DFT results

Calculations on a neutral Ga vacancy (site 3 of 3) in InGa3Al2N6 [Cm] (36-atom cell) with r2SCAN meta-GGA yield a calculated widest DOS gap near the Fermi level E$_F$ of 1.201 eV and a calculated gap between the highest occupied and lowest unoccupied levels of 0.073 eV. Calculations on P substituting for S in Mo2SSe3 [P3m1] (1 in 4) with vdW-DF-cx yield a calculated widest DOS gap near the Fermi level E$_F$ of 0.228 eV and a calculated gap between the highest occupied and lowest unoccupied levels of 0.000 eV. In experiments on undoped Al2SiO5 (Pnma), the band gap is 9.1 eV (single crystal, XPS valence edge plus core-level electron energy loss onset). With r2SCAN meta-GGA, we obtain for the $\mathrm{Zn_{Al}}$ defect (6-fold site) in sillimanite (Al$_2$SiO$_5$) [Pnma] (1 of 8 replaced) a calculated widest DOS gap near the Fermi level E$_F$ of 5.354 eV and a calculated gap between the highest occupied and lowest unoccupied levels of 0.000 eV. Calculations on InScO$_3$ [P6$_3$/mmc] with HSE06 hybrid DFT yield a calculated widest DOS gap near the Fermi level E$_F$ of 3.755 eV and a calculated gap between the highest occupied and lowest unoccupied levels of 3.755 eV. With r2SCAN meta-GGA, we obtain for the $\mathrm{Vac_{S}}^{×}$ defect in ordered PbS$_{0.4}$Se$_{0.6}$ [C2/m] (30-atom supercell) a calculated widest DOS gap near the Fermi level E$_F$ of 0.392 eV and a calculated gap between the highest occupied and lowest unoccupied levels of 0.392 eV. In experiments on undoped Na2MoO4 (Fd-3m), the optical gap is 4.57 eV (absorption edge from [F(R)hv]^2 plot, UV-Vis diffuse reflectance). With HSE06 hybrid DFT, we obtain for the $\mathrm{Vac_{O}}^{×}$ defect in α-disodium molybdate (28-atom supercell) a calculated widest DOS gap near the Fermi level E$_F$ of 2.943 eV and a calculated gap between the highest occupied and lowest unoccupied levels of 2.692 eV. When undoped SiO2 (P42/mnm) is measured, the optical gap is 8.75 eV (single crystal, 290 K, optical absorption threshold). Calculations on the $\mathrm{Vac_{O}}^{×}$ defect in rutile-type silicon(IV) oxide (24-atom supercell) with PBE0@PBE yield a calculated widest DOS gap near the Fermi level E$_F$ of 5.396 eV and a calculated gap between the highest occupied and lowest unoccupied levels of 5.396 eV. With DFT (PBEsol), we obtain for H substituting for O in Ge2N2O [Cmc21] (25% H) a calculated widest DOS gap near the Fermi level E$_F$ of 1.392 eV and a calculated gap between the highest occupied and lowest unoccupied levels of 0.000 eV.